Q: What does r2SCAN give for GaPtV2 [#123]?
A: The ρλ perpendicular to the c-axis is 6.305 10⁻¹⁶ Ω m² and the ρ × λ parallel to the c axis is 10.91 10⁻¹⁶ Ω m².

Task: estimate the BLYP+D3 result for α-oxygen (O) (P = 1.5 GPa).
Answer: max. atomic spin moment ms 1.000 μB

Task: estimate the SevenNet-l3i5 (machine-learned potential) result for FeInLa2O6 [#148] (remark: not the ground state).
Answer: V/N 13.5 A^3/atom

Q: What does PBEsol give for Na4Ni3Pd3 [Cm]?
A: The magnetic moment per atom is 0.16 μ_B/atom.

Q: What does AM05 give for AlGaCdSc [#47]?
A: The formation energy from the elements is -0.41 eV/atom.

Task: estimate the r2SCAN result for GaCu2Ca3 [#123].
Answer: V/N 22.8 A^3/atom

Q: What does r2SCAN+D3(BJ) give for ordered W0.75Mo0.25S0.5Se1.5 [#156] ((0001)-plane biaxial strain: +1.5%, cell clamped out of plane)?
A: The calculated min. direct gap is 0.617 eV.

Task: estimate the HISS result for LiKO [#216].
Answer: V/N 15.9 A^3/atom

Q: What does PBEsol give for YAcK2Se4 [#10]?
A: The reciprocal of the direction-averaged inverse hole effective mass is 0.503 m_0, the Voigt–Reuss–Hill shear modulus is 21.39 GPa, the polycrystalline Young's modulus (Hill) is 53.36 GPa, the Poisson's ratio (Voigt–Reuss–Hill average) is 0.247 and the speed of sound (longitudinal, polycrystalline) is 3.651 km s⁻¹.

Task: estimate the LDA result for B2AsN [P-4m2] (+1.5% biaxial strain in the (001) plane) (remark: without LO-TO splitting).
Answer: highest Γ-point phonon frequency 836 cm-1

Task: estimate the PBEsol result for AgCuBeGeS4 [#82].
Answer: calculated bandgap energy 0.38 eV

Q: What does r2SCAN give for ordered Ga0.25Al0.75P0.75Sb0.25 [#156]?
A: The cell parameter a is 3.974 angstrom, the c lattice constant is 13.16 angstrom, the mass per unit volume is 3.369 g/cm3 and the avg. NN distance rNN is 2.406 angstrom.

Task: estimate the HSE12 result for AlAuV [#194] (remark: not the ground state).
Answer: magnetic moment per atom 0.92 μ_B/atom

Task: estimate the PET-MAD-S 1.6 (machine-learned potential) result for lithium selenogallate (LiGaSe2) [#115].
Answer: V/N 23.1 A^3/atom
In the lab, LiGaSe2 (Pna21) shows a volume of 22.98 Å³/atom (diffraction).

Task: estimate the PBEsol result for Hf2As [I4/mmm].
Answer: density of states within about 0.2 eV of the Fermi energy 0.675 states/eV per atom, Fermi velocity averaged over the Fermi surface 4.007 10⁵ m/s, Voigt–Reuss–Hill shear modulus 63.11 GPa, polycrystalline Young's modulus (Hill) 163.3 GPa, elastic stiffness c11 225.5 GPa and elastic stiffness c12 101.1 GPa

Q: What does r2SCAN give for In5NP4 [#160] (uniaxially strained by +3% along [0001], zero transverse strain)?
A: The avg. NN distance rNN is 2.457 angstrom, the shortest In–neighbor distance in the first coordination shell is 2.194 angstrom and the maximum first-shell In–neighbour separation r_max is 2.609 angstrom.